r2SCAN gives AuPt2Ba5 in Cmcm a calculated E_gap with SO coupling of 0.00 eV. r2SCAN gives AlMnCrV in F-43m an average Bader volume of V of 11.4 Å³, an average Bader volume of Cr of 14.4 Å³, an average Bader volume of Mn of 16.1 Å³ and an average Bader volume of Al of 10.4 Å³. r2SCAN predicts that Au2CuCa5 in Pbam has a reflectivity for light of wavelength 450 nm of 71 %, a reflectivity for light of wavelength 550 nm of 72 %, a reflectivity for light of wavelength 633 nm of 73 % and a reflectivity for light of wavelength 650 nm of 73 %. r²SCAN+rVV10 predicts that CrNa2SbTe4 in P2/m has a net magnetic moment μ of 0.38 Bohr magnetons per atom. r²SCAN+U shifted to the HSE06 gap predicts that Fe4La2Ba6O15 in Cc has a n (E ∥ c, λ = 589 nm) of 2.03, a refractive index nb at 589 nm of 2.06 and a na(589 nm) of 2.07. r2SCAN gives CuMgCaGe2 in I-4m2 an ε2^inter(3 eV) of 13 and an ε2^inter(5 eV) of 8.8. r2SCAN predicts that PuPa4O10 in R-3m has a calculated energy gap of 0.00 eV. r²SCAN+U predicts that iron difluoride in Pbcn has a critical temperature for antiferromagnetic order of 54 K, a T_MFA of 71 K, a Weiss temperature θW of -61 K, a magnon bandwidth of 10 meV, a largest spin-wave velocity of 3.0 km/s and a min. magnon speed of 2.4 km/s. Measurements on FeF2 (P42/mnm) find a highest magnon energy of 9.79 meV (by inelastic neutron scattering). Measurements on FeF2 (phase not stated) find a Néel temperature of 79 K (body-centred tetragonal magnetic ion lattice) and a Curie-Weiss temperature of -117 K (body-centred tetragonal magnetic ion lattice).